Benchmark for CaAu4Cd2 (I4/mmm)

Lattice constant a. In the lab it is 7.107 Å (single crystal, single-crystal X-ray diffraction). Calculations give 7.152 Å with r2SCAN.

Lattice constant c. Experiment gives 5.502 Å (single crystal, single-crystal X-ray diffraction). Calculations give 5.557 Å with r2SCAN.